compound  symmetry  observed  theory  volume [Å³/atom]
Sm2Mn3Sb4S12  C2/m  volume 22.05 Å³/atom (293 K, diffraction)  RPBE  23.5